Simulation summary

r²SCAN+D3(BJ) predicts that Cl substituting for S in Zn3SSe2 (space group Cc) (1 in 6) (remark: doubtful: it includes the strain energy of another functional's geometry) has an energy of substitution of 2.06 eV.

r²SCAN+D3(BJ)-ATM predicts that a neutral Cu-on-Sc antisite (CuSc) in Cu4P2Sc (space group P4_2/mnm) (28-atom cell, from the pure elements) (remark: doubtful: it includes the strain energy of another functional's geometry) has an energy of formation of 3.84 eV.

r2SCAN predicts that IrNi8 (space group I4/mmm) has a near-Fermi-level density of states (DOS, window half-width ≈ 0.4 eV) of 1.121 states/eV per atom, an electron spin polarization in an energy window around E_F of -67.41 % and a largest atomic spin magnetic moment of 0.924 Bohr magnetons.

optB88-vdW gives CaCu4Zn2 (space group I4/mmm) a near-Fermi-level density of states (DOS, window half-width ≈ 0.4 eV) of 0.357 states/eV per atom.

HSE06 gives PtTa4 (space group P-1) a calculated band-gap energy of 0.00 eV.

r2SCAN predicts that Sb substituting for Te (site 3 of 6) in Cd4Hg3SeTe6 (space group P1) (1 in 12) has an energy of substitution of 1.48 eV.

HSE06+D3(BJ) predicts that a Cl-on-Te substitution (ClTe) in tetradymite-type Bi2SeTe2 (1 in 14) has a calculated width of the largest electronic gap close to E_F of 0.683 eV and a calculated occupied-unoccupied gap of 0.000 eV. In experiments on undoped Bi2SeTe2 (kawazulite, rhombohedral tetradymite-type, R-3m), the band gap is 0.3 eV (single crystal, 295 K, infrared reflectance with Kramers-Kronig analysis).

mBEEF gives a Ta-on-Ge substitution (TaGe) in β-molybdenum digermanide (1 in 18) a near-Fermi-level density of states (DOS, window half-width ≈ 0.4 eV) of 0.263 states/eV per atom.